Computed values

Q: What does PBE+D3 give for beta-quartz SiO2 (+1% uniaxial strain parallel to [0001]) (remark: doubtful)?
A: The directionally averaged hole effective mass (harmonic mean) is 2.531 m_e.

Q: What does PBE give for Co2PdSi6 (P-3m1) (on the lattice of Co2NiSi6)?
A: The average nearest-neighbour interatomic distance is 2.255 angstrom and the avg. NN distance at the Pd site (8 neighbors) is 2.422 angstrom.

Task: estimate the PBEsol result for PdSn (R-3m).
Answer: formation energy from the elements -0.37 eV atom⁻¹

Experimentally, PbSnO3 (Fd-3m) has a volume of 15.39 Å³/atom (diffraction).
Task: estimate the PBE+U result for cubic perovskite PbSnO3 (Pm-3m).
Answer: average volume per atom 14.0 Å3/atom

Q: What does LDA give for InGaSb2 (P3m1) (remark: doubtful)?
A: The Voigt–Reuss–Hill shear modulus is 26.43 GPa, the Young's modulus (Voigt–Reuss–Hill average) is 67.35 GPa, the elastic tensor component C11 is 86.76 GPa, the elastic tensor component C12 is 33.68 GPa, the elastic tensor component C13 is 25.18 GPa and the elastic tensor component C33 is 106.5 GPa.

Q: What does r2SCAN give for Al2 Rh1 Ru1 (P2/m)?
A: The formation energy from the elements is -1.00 eV atom⁻¹.

In the lab, unstrained NaBiTi2O6 (alloy, R3c) shows a band gap of 3.26 eV (diffuse reflectance).
Task: estimate the HSE06 result for NaBiTi2O6 (P4mm) (+1.5% biaxial strain in the (001) plane).
Answer: calculated band gap 3.84 eV

Task: estimate the optB88-vdW result for Ge3 N8 Sn3 (Pm) (remark: doubtful: the gap is so narrow that the bands may be inverted).
Answer: electron effective mass m* 0.15 m_e